DFT results

wurtzite-stannite Cu₂MgSiSe₄ by r2SCAN, quasi-harmonic to first order => r²SCAN linear thermal expansion coefficient αc at room temperature 7.9 ppm/K
CaZn2O3 (Cmc21) by r2SCAN, quasi-harmonic to first order => r²SCAN linear thermal expansion coefficient αc at room temperature 15.4 ppm/K
chalcopyrite ZnGeP₂ by r2SCAN, quasi-harmonic to first order => r²SCAN linear thermal expansion coefficient αc at room temperature 4.9 ppm/K; vs experiment: linear thermal expansion coefficient = 5 10⁻⁶/K (tetragonal, single crystal, along c)
HfSiO₄ (I4₁/amd, tetragonal) by r2SCAN, quasi-harmonic to first order => r²SCAN linear thermal expansion coefficient αc at room temperature 4.3 ppm/K; vs experiment: linear thermal expansion coefficient = 4.9 10⁻⁶/K (along c, 293 to 793 K, quoted from Bayer)